First-principles data

Task: estimate the PET-OMat-S+D3(BJ) (machine-learned potential) result for tetragonal HgF (space group I4/mmm, no. 139) (at a pressure of 8 GPa).
Answer: lowest optical phonon frequency at Γ (imaginary shown as negative) 40.88 cm^-1

Q: What does DFT-HSE06 give for orthorhombic MgSiPSb (space group I2_12_12_1, no. 24)?
A: The lowest optical phonon frequency at Γ (imaginary shown as negative) is 85.99 cm^-1.

As measured, unstrained TeO2 (P41212) has a refractive index of 2.35. As measured, unstrained TeO2 (alpha, tetragonal paratellurite, P41212) has an electronic permittivity of 5.38 (single crystal, along c, 300 K, FT-IR reflectance).
Q: What does DFT-PBEsol give for α-TeO2 (space group P4_12_12, no. 92) (-3% biaxial strain parallel to (110), zero out-of-plane strain)?
A: The lowest optical phonon frequency at Γ (imaginary shown as negative) is 65.52 cm^-1, the one-third of the trace of the high-frequency dielectric tensor is 6.449 and the zero-frequency electronic refractive index (directional average) is 2.539.

Task: estimate the DFT (LDA) result for rhombohedral Bi2Se3 (space group R-3m, no. 166) (under uniaxial strain of +1.2% in the [11-20] direction).
Answer: lowest optical phonon frequency at Γ (imaginary shown as negative) 45.64 cm^-1

Task: estimate the PET-OMat-S (machine-learned potential) result for Hf3TaPd2 (space group P4mm).
Answer: lowest optical phonon frequency at Γ (imaginary shown as negative) 54.03 cm^-1

Task: estimate the PET-MAD-S 1.6 (machine-learned potential) result for monoclinic InTl2RbBr4 (space group P2/m, no. 10).
Answer: lowest optical phonon frequency at Γ (imaginary shown as negative) -29.60 cm^-1

Task: estimate the DFT-PBEsol result for rhombohedral Ti3C (space group R-3c, no. 167) (keeping the Ti3O lattice).
Answer: lowest optical phonon frequency at Γ (imaginary shown as negative) 66.99 cm^-1

Q: What does DFT-PBEsol give for tetragonal Rh2Ti2SbAs (space group P-4m2, no. 115)?
A: The lowest optical phonon frequency at Γ (imaginary shown as negative) is 116.3 cm^-1.

Q: What does r²SCAN+D3(BJ) give for trigonal Bi2In2Se5 (space group P-3m1, no. 164) ((0001) in-plane biaxial strain of -4.5%)?
A: The lowest optical phonon frequency at Γ (imaginary shown as negative) is 24.86 cm^-1.

Task: estimate the DFT-r2SCAN result for K2HfTeO6 (space group Fm-3m) (-1.2% uniaxial strain along [001]).
Answer: lowest optical phonon frequency at Γ (imaginary shown as negative) 137.3 cm^-1, one-third of the trace of the high-frequency dielectric tensor 3.839, zero-frequency electronic refractive index (directional average) 1.959 and linear birefringence (e-ray index minus o-ray index) -0.005

Q: What does DFT-HSE06 give for tetragonal FeCeGe3 (space group I4mm, no. 107)?
A: The lowest optical phonon frequency at Γ (imaginary shown as negative) is 106.5 cm^-1.

Task: estimate the PET-OMat-S (machine-learned potential) result for tetragonal AgPt2Zr (space group P4/mmm, no. 123).
Answer: lowest optical phonon frequency at Γ (imaginary shown as negative) 94.89 cm^-1

Q: What does DFT-PBEsol give for LaZr5Al4 (space group P4/mmm)?
A: The lowest optical phonon frequency at Γ (imaginary shown as negative) is 44.03 cm^-1.

Q: What does DFT-PBEsol give for rhombohedral Ga7P2As3Sb2 (space group R3m, no. 160)?
A: The lowest optical phonon frequency at Γ (imaginary shown as negative) is 30.83 cm^-1.

Q: What does DFT-HSE06 give for rhombohedral RuLaBa2O6 (space group R-3, no. 148) (remark: not the ground state)?
A: The lowest optical phonon frequency at Γ (imaginary shown as negative) is 35.13 cm^-1.

Q: What does DFT-r2SCAN give for rhombohedral LaRbSSe (space group R3m, no. 160)?
A: The lowest optical phonon frequency at Γ (imaginary shown as negative) is 67.54 cm^-1, the directionally averaged lattice thermal conductivity κL at 300 K is 2.681 W m-1 K-1, the phonon thermal conductivity perpendicular to the c-axis at 300 K is 3.253 W m-1 K-1, the κph ∥ c at 300 K is 1.539 W m-1 K-1 and the isotropic average of the lattice thermal conductivity tensor at 300 K in the absence of isotopic disorder is 2.712 W m-1 K-1.

Task: estimate the DFT (LDA) result for rhombohedral ordered CdS0.5Te0.5 (space group R-3m, no. 166) (at a pressure of 2 GPa).
Answer: lowest optical phonon frequency at Γ (imaginary shown as negative) 72.02 cm^-1

Task: estimate the PET-OMAD-S+D3(BJ) (machine-learned potential) result for tetragonal Li2RbBN2 (space group I4/mmm, no. 139).
Answer: lowest optical phonon frequency at Γ (imaginary shown as negative) 91.99 cm^-1

Q: What does DFT-PBEsol give for rhombohedral GaInNAs (space group R3m, no. 160) ((0001) in-plane biaxial strain of -3%)?
A: The lowest optical phonon frequency at Γ (imaginary shown as negative) is 26.92 cm^-1.

Task: estimate the DFT-r2SCAN result for tetragonal GaIr2Mg (space group P4/mmm, no. 123) ((100) in-plane biaxial strain of -1.5%).
Answer: lowest optical phonon frequency at Γ (imaginary shown as negative) 89.69 cm^-1

Task: estimate the HISS result for orthorhombic TaInO4 (space group Cmmm, no. 65).
Answer: lowest optical phonon frequency at Γ (imaginary shown as negative) 57.14 cm^-1

Task: estimate the HSE12 result for Cr3Ga (space group Fm-3m).
Answer: lowest optical phonon frequency at Γ (imaginary shown as negative) 163.4 cm^-1

Task: estimate the DFT-HSE06 result for tetragonal Sn2AlMgBa (space group I-4m2, no. 119) (+2.25% [001]/[100] shear strain).
Answer: lowest optical phonon frequency at Γ (imaginary shown as negative) 41.08 cm^-1

Task: estimate the PET-OMat-S (machine-learned potential) result for RbCuCl2 (space group P4/nmm).
Answer: lowest optical phonon frequency at Γ (imaginary shown as negative) -40.52 cm^-1